Compound, Symmetry, Case, lab value, Method, Remark, Result
Hf₇NbIn₄, Cm, -, -, MACE-MPA-0 (machine-learned potential), -, cell volume per atom 21 Å³ per atom
GaAl₅N₆, P3m1, "neutral Al_Ga defect, relative to the pure elements, supercell of 48 atoms", -, DFT (r2SCAN), -, defect formation enthalpy ΔHf -2.1 eV
RuRhNi2Al4, P4/mmm, "Ag substituting for Ru, 1 in 4", -, TM, doubtful: it includes the strain energy of another functional's geometry, ΔE_sub 1.8 eV
KErS2, R-3m, -, -, hybrid DFT (HSE06), "doubtful: the k-points may have missed a band edge, or a crossing of bands", theoretical maximum gap around the Fermi energy 4.016 eV; theoretical E_LUMO − E_HOMO 4.016 eV
CdSe (cadmium(II) selenide), -, "slab model of the (10-10) surface, ca. 11 Å thick, outermost selenium exchanged for tellurium", -, MS2, -, CBM depth below vacuum 4.2 eV
Li₃Cu₂O₄, C2/m, -, "a = 9.946, b = 2.778, c = 7.26 Å (powder, diffraction, on the paper's own axes)", DFT-PBEsol, -, lattice parameter along the a axis 9.914 Å; cell parameter along the b axis 2.764 Å; unit-cell edge length c 7.165 Å; mass density 4.041 g/cm3; mean nearest-neighbour (NN) spacing 1.902 Å; conventional unit-cell parameter β 117.5 degrees
(110) orthorhombic ruthenium diboride surface, -, d_slab = 9.7 Å, -, DFT-PBEsol, -, DOS within ~0.2 eV of EF 0.346 states/eV per atom
Si₆Ge₅Sn, Pm, "neutral Liᵢ defect, relative to the pure elements, supercell of 24 atoms", -, hybrid DFT (HSE06), doubtful: it includes the strain energy of another functional's geometry, defect formation enthalpy ΔHf 0.4 eV
Ta4Nb3VC8, P2/m, "neutral Ta vacancy (site 1 of 3), 32-atom cell, from the pure elements", -, SCAN+rVV10, doubtful: it includes the strain energy of another functional's geometry, defect formation enthalpy ΔHf 4.2 eV
AgSn₂Bi, P2₁/m, -, -, PET-OMAD-S (machine-learned potential), -, Hill shear modulus 7.28 GPa; modulus of elasticity (Hill average) 20.97 GPa; Hill-averaged Poisson ratio 0.441; longitudinal wave velocity of the polycrystalline aggregate 2.741 km s⁻¹; transverse elastic wave velocity in the polycrystal 0.888 km s⁻¹; Debye temperature ΘD from the average sound velocity 103.0 K
Sc₈FeCu₂, C2/m, -, -, BEEF-vdW, doubtful: it includes the strain energy of another functional's geometry, formation energy from the elements -0.1 eV/atom
Cd₂Hg₂Se₃Te, P3m1, "neutral Hg_Cd defect (next to 1 Se and 3 Te), relative to the pure elements, supercell of 32 atoms", -, PET-OMat-S (machine-learned potential), -, defect formation enthalpy ΔHf 0.7 eV
VHg₂Ga, P4/mmm, -, -, DFT-PBEsol, -, theoretical energy band gap 0.0 eV
Mo₄S₅Se₂Te, -, "neutral Vac_Se defect (site 2 of 2) in a sheet, cell size N_atoms = 36", -, DFT (r2SCAN), -, thickness excluding van der Waals radii 3.754 Å; mean outward NN displacement Δr around the defect -0.031 Å; max. displacement of host atoms 0.118 Å
Sr₂CaSe₃, Cmcm, -, -, hybrid DFT (HSE06), -, mixing energy relative to CaSe and SrSe in the P63/mmc structure 10.29 meV per atom
(100) GaAl₂N₃ surface, I-4m2, d_slab = 7.8 Å, "GaAl2N3 (alloy, P63mc): band gap 4.87 eV (film, optical transmittance and reflectance)", hybrid DFT (HSE06), -, theoretical energy band gap 3.2 eV